Compound	Space group	System	Method	Remark	Result	experiment
tetragonal CeTiO4	No. 141	-	r²SCAN+rVV10	-	density 5.00 g/cm³; energy above competing phases 101 meV/atom; cohesive energy 6.92 eV/atom	-
TaCdPbSb	P4/nmm	-	DFT-r2SCAN	-	density 10.80 g/cm³; energy above competing phases 108 meV/atom; cohesive energy 3.60 eV/atom; states at Fermi level 0.44 per eV per atom	-
orthorhombic tin monoselenide	No. 62	-	DD-r²SCANH with spin-orbit coupling	-	excess of the least direct gap over the band gap by DD-r2SCANH 0.08 eV	-
trigonal uranium(VI) oxide	No. 164	temperature: 300	Boltzmann equation in PET-OMat, on a structure that the potential relaxed and DFT didn't	-	mean lattice thermal conductivity at 300 K by the Boltzmann equation in a learned potential 3.35 W/(m K); lattice thermal conductivity in its best direction at 300 K by the Boltzmann equation in a learned potential 4.82 W/(m K); mean lattice thermal conductivity with one isotope of each element at 300 K by the Boltzmann equation in a learned potential 3.36 W/(m K); mean width of the phonons, as a share of their frequency, at 300 K by the Boltzmann equation in a learned potential 4.1 %; share of the lattice thermal conductivity that is tunnelling between modes at 300 K by the Boltzmann equation in a learned potential 10 %; share of the heat-carrying phonons' scattering that is by four-phonon collisions at 300 K by the Boltzmann equation in a learned potential 10 %	-
double perovskite Sr2NdTaO6	-	-	DFT-r2SCAN	-	electronic permittivity 4.11; lowest optical vibration at Γ 77 cm⁻¹; highest vibration at Γ, with the longitudinal shift 780 cm⁻¹; mean frequency of the polar vibrations 140 cm⁻¹	-
orthorhombic Na3HS	No. 63	-	rev-vdW-DF2	-	density 1.75 g/cm³	-
shcherbinaite (vanadium(V) oxide)	-	-	r²SCAN, of the electrons alone, at long wavelengths	-	refractive index 2.238; birefringence 0.529	refractive index = 2.42
Ba3Pt2Bi2I	P63/mmc	-	r²SCAN+rVV10	-	formation energy -1.18 eV/atom	-
cubic Fe3Sn	No. 221	-	DFT-r2SCAN	-	largest atomic moment 2.81 μB; magnetisation 1.65 T; size of the spin polarisation at Fermi level 14 %	Fe3Sn (P63/mmc): ordered moment = 2.27 μB (single crystal, for Fe, 2 K, SQUID saturation magnetisation per Fe), saturation magnetisation = 1.48 T (300 K)
TiCu4Ag	F-43m	-	DFT-PBE	-	volume 13.6 Å³/atom	-
Na2HgPb	Cmcm	-	r²SCAN+rVV10	-	formation energy -0.22 eV/atom	-
Tl2NiMnO6	R3	-	r²SCAN+U	the magnetic order is undecided	largest atomic moment 2.69 μB; magnetisation 0.10 T; lead of parallel spins over the best other order -6 meV per magnetic atom	-
cubic Li2MgAl	No. 216	-	DFT-PBEsol	-	resistivity at 300 K of a square wire 8 nm wide 21.4 μΩ cm	-
HgTi(BO3)2	R-3	-	r²SCAN+D4	without LO-TO splitting	highest zone-center phonon frequency 1216 cm-1	-
cubic LiGa2CrF6	No. 225	-	r²SCAN+U	the magnetic order is undecided	largest atomic moment 2.41 μB; magnetisation 0.00 T; lead of parallel spins over the best other order 0.0 meV per magnetic atom	-
orthorhombic bismuth tellurobromide	No. 62	-	r²SCAN+rVV10	-	volume 33.5 Å³/atom	-
Mg2SnGeP4	I-4	-	DFT-r2SCAN	-	static dielectric constant 10.7	-
RbGaSiF6	F-43m	-	r²SCAN+rVV10	-	volume 15.1 Å³/atom	-
cotunnite-type barium bromide chloride	-	-	r²SCAN+rVV10	-	lowest optical vibration 52 cm⁻¹; highest vibration at Γ, with the longitudinal shift 224 cm⁻¹; total width of the hyperbolic ranges 88 cm⁻¹; lowest polar vibration 67 cm⁻¹	-
IrB	Cmcm	-	DFT-r2SCAN	-	width of the hyperbolic range of photon energy 0.00 eV; chroma C* 1; lightness L* 75; redness a* 1; yellowness b* -1; least plasma energy over polarisations 2.87 eV	-
PdIn2	Fm-3m	-	DFT-r2SCAN	-	calculated band gap 0.00 eV	-
tetragonal chromium disilicide	No. 139	-	DFT-r2SCAN	-	volume 11.6 Å³/atom	CrSi2 (P6422): volume = 12.02 Å³/atom (diffraction)
trigonal Cd2SeCl2	No. 164	-	G0W0@r²SCAN (with r²SCAN's spin-orbit coupling added)	-	calculated least direct gap by G0W0 with spin-orbit coupling 2.57 eV; calculated excess of the least direct gap over the band gap by G0W0 with spin-orbit coupling 0.03 eV	-
cubic Rb3AgO	No. 221	-	DFT-r2SCAN	-	volume 34.8 Å³/atom	-